Simulation summary

Task: estimate the DFT (r2SCAN) result for trigonal As1 Hf1 P1 Ti1 in P-3m1, no. 164.
Answer: lowest ω_opt(Γ) (< 0 if imaginary) 99.76 1/cm

Task: estimate the hybrid DFT (HSE06) result for a sheet of ScPS4 (scandium thiophosphate).
Answer: electron affinity (EA) 4.2 eV

Q: What does MACE-MPA-0 (machine-learned potential) give for Fe substituting for Co (site 1 of 2) in Mn2IrCo2NiGa2 in P-4m2 (1 in 8)?
A: The substitution energy is 0.3 eV.

Q: What does MS1 give for neutral V_In in tetragonal Ba5 In1 Si2 in I4/mcm, no. 140 (pure-element reservoirs, 32-atom supercell) (remark: doubtful: it includes the strain energy of another functional's geometry)?
A: The energy of formation is 1.1 eV.

Q: What does DFT (r2SCAN) give for neutral Ag_S (site 4 of 4) in monoclinic Ag1 S2 in Cc, no. 9 (S-rich case, periodic cell with 36 atoms)?
A: The energy of formation is 1.7 eV.

Task: estimate the hybrid DFT (HSE06) result for a (10-10) film of Ba1 Ca3 Pd1 (≈14-Å-thick layer with the outermost Ba substituted by Eu, indices in the ordered crystal's lattice basis).
Answer: workfunction 2.7 eV

Q: What does r2SCAN-L give for neutral Au_i in triclinic Au1 Bi1 Cu5 Sn5 in P1, no. 1 (periodic cell with 24 atoms)?
A: The density of electronic states g(E) within roughly 0.4 eV on either side of the Fermi level is 0.350 states/eV per atom.

Task: estimate the DFT (r2SCAN) result for MoNiSi in Pnma.
Answer: V/N 13 Å³ per atom

Task: estimate the PET-OMat-S (machine-learned potential) result for monoclinic Co1 Cu4 In6 Ir1 in C2/m, no. 12.
Answer: heat of formation 0.1 eV/atom

Task: estimate the DFT (r2SCAN) result for Ra_La in rhombohedral Fe1 La2 Li1 O6 in R-3, no. 148 (1-in-8 replacement) (remark: not the ground state).
Answer: length of lattice vector a 5.475 Å, c-axis lattice parameter 13.20 Å, ⟨dNN⟩ (dopant site, 9-fold coordination) 2.783 Å and ΔV/V (per-atom volumes) 1.920 %

Task: estimate the DFT-LDA result for monoclinic S2 Sn1 Te2 Zr1 in Pm, no. 6 (remark: doubtful: it includes the strain energy of another functional's geometry).
Answer: heat of formation -0.7 eV/atom

Q: What does LDA+U give for Mg substituting for Cu in orthorhombic CuGeO3 in Pmma (25% Mg) (remark: not the ground state; doubtful)?
A: The calculated widest band gap in the vicinity of the Fermi level is 1.857 eV and the calculated E_LUMO − E_HOMO is 1.857 eV.
In experiments on undoped CuGeO3 (Pmma), the optical gap is 3.5 eV (roughly, at an unstated temperature, from the absorption edge).